DFT results

trigonal La$_{2}$Ga$_{6}$Al (space group P$\bar{3}$m1, #164), P interstitial ($\mathrm{P_{i}}$) by r2SCAN (remark: sensitive to the k-mesh, with the framework broken) → interstitial phosphorus binding energy -0.48 eV
monoclinic germanium phosphide (space group C2/m, #12) by HSE06 → theoretical E$_{gap}$ 1.50 eV; vs measured: band gap 0.9 eV
Zn3BeS4 (space group R3m) by HSE06 → theoretical E$_{gap}$ 3.83 eV
orthorhombic Mn$_{2}$GaAl (space group Pmmm, #47) by r2SCAN → maximum on-site magnetic moment 3.32 Bohr magnetons, saturation magnetization 0.00 T, unsigned degree of spin polarisation at E$_{F}$ 0.00 %, energy of the lowest non-ferromagnetic order relative to the ferromagnetic state -59 meV per magnetic atom
cubic In$_{4}$GeS$_{4}$ (space group Pa$\bar{3}$, #205), Ir substitutional on Ge ($\mathrm{Ir_{Ge}}$) by the study of a defect (r²SCAN, against HSE06's band edges, with one trapped carrier's self-interaction removed) → mid-gap defect formation energy in the most favourable chemical-potential limit 2.83 eV
tetragonal ZnBeTe$_{2}$ (space group I$\bar{4}$2d, #122) by r2SCAN → magnetic moment 0.00 μ_B/atom
monoclinic Sr$_{7}$CdTi$_{6}$Ir$_{2}$O$_{24}$ (space group P2, #3) by HSE06 → maximum on-site magnetic moment 0.46 Bohr magnetons, saturation magnetization 0.00 T, energy of the lowest non-ferromagnetic order relative to the ferromagnetic state -5 meV per magnetic atom
monoclinic LiMgAg$_{3}$ (space group P2$_{1}$/m, #11) by r2SCAN → bulk elastic modulus 67 GPa
trigonal Hf$_{3}$IrCu$_{2}$ (space group P$\bar{3}$m1, #164), (10$\bar{1}$0) slab by r2SCAN → work function 3.79 eV
monoclinic SbAsSe$_{3}$ (space group P2$_{1}$/c, #14), (0 1 0) slab by r²SCAN+D4 → ionization energy 5.52 eV
chalcopyrite ZnSiAs2 (space group I-42d) by r²SCAN+rVV10 → elongation of the Wulff shape 1.02, flatness of the equilibrium crystal habit 1, dominant facet family's share of the equilibrium crystal shape (ECS) area 44 %, ⟨γ⟩_Wulff 0.96 J/m2, ΔE$_{f}$ (5 nm particle) -0.105 eV atom⁻¹, Wadell sphericity of the Wulff polyhedron 0.942
monoclinic La$_{5}$Te$_{7}$ (space group C2/m, #12), (2 0 $\bar{3}$) slab by r²SCAN+rVV10 → surface energy 0.61 J/m2